Calculated properties

## InGa2P3 (Imm2), (100) surface, 7.9 Å thick film
DFT (LDA) results
remark: doubtful: it includes the strain energy of another functional's geometry
γ_surf: 0.92 J/m²

## CuBiSCl2 (Cmcm), (100) surface, 8.0 Å thick film
PBEsol+D3 results
calculated bandgap energy: 0.98 eV
experiment: bulk CuBiSCl2 (orthorhombic Cmcm): band gap 1.25 eV (powder, UV-vis-NIR diffuse reflectance)

## ordered Sn0.125Si0.375Ge0.5 (Pmm2), neutral Si antisite on the Sn site, vs. pure elements, 32 atoms/cell
optB88-vdW results
defect formation enthalpy ΔHf: -0.16 eV

## ordered CdAl0.5In1.5O4 (R-3m)
DFT-PBE results
formation energy: -1.67 eV atom⁻¹